Q: What does DFT-r2SCAN give for Pt2V in Cmcm, orthorhombic?
A: The volume is 14.6 Å³/atom.
Experimentally, Pt2V (Immm) has a volume of 14.39 Å³/atom (diffraction).

Task: estimate the DFT-r2SCAN result for AlF5Sn in Immm, orthorhombic.
Answer: volume 14.8 Å³/atom

Q: What does DFT-r2SCAN give for B3MoV in Cmcm, orthorhombic?
A: The volume is 8.8 Å³/atom.

Task: estimate the DFT-r2SCAN result for CaGe2Rh in Immm, orthorhombic.
Answer: volume 19.3 Å³/atom

Q: What does DFT-r2SCAN give for H8KN4Yb in C2/c, monoclinic?
A: The volume is 10.7 Å³/atom.

Q: What does DFT-r2SCAN give for Ca6PS4 in Cmcm, orthorhombic?
A: The volume is 24.4 Å³/atom.

Q: What does r2SCAN+rVV10 give for Ag2BaS4Zr in I222, orthorhombic?
A: The volume is 24.7 Å³/atom.

Q: What does r2SCAN+U give for CaCo12O19 in P63/mmc, hexagonal?
A: The volume is 9.3 Å³/atom.